Calculated properties

Compound  Symmetry  System  measured  Functional  Average volume per atom [Å³ per atom]
TaNb6Co6  R-3m  biaxial ε∥ = -1.5%, (10-10) plane  -  PBEsol  13.6
Sr2SnO4  P21/c  -0.8% uniaxial strain along [010]  -  r²SCAN  16.5
CsCl-type iron monoaluminide  -  biaxial ε∥ = +0.8%, (111) plane  unstrained FeAl (Pm-3m): volume 12.32 Å³/atom (diffraction)  SevenNet-l3i5 (machine-learned potential)  12.0
Ca5Bi2O2  P4/mmm  biaxial ε∥ = +3.6%, (001) plane  -  MS2  25.4
TiSe2 (titanium diselenide)  R-3m  -  TiSe2 (P-3m1): volume 21.60 Å³/atom (diffraction)  rev-vdW-DF2  22.3
Fe4SnC2Se  P-6m2  -  -  SevenNet-0 (machine-learned potential)  12.0
SrCd2Br6  C2/m  -  -  PBEsol  32.9
Hf2GeSi2  P4/mbm  -  -  PET-OMat-S (machine-learned potential)  17.6
TiNbAs  P4/nmm  -  -  r²SCAN+SOC  16.5
C20H14N2S6  P21/c  at 1.5 gigapascals  C20H14N2S6 (P21/c) at ambient pressure: volume 12.11 Å³/atom (271 K, diffraction)  rVV10  10.7
ThRhSb  F-43m  -  -  HSE06  24.7
C2N2O6S2  C2/c  at 6 gigapascals  -  SevenNet-0+D3(BJ) (machine-learned potential)  10.9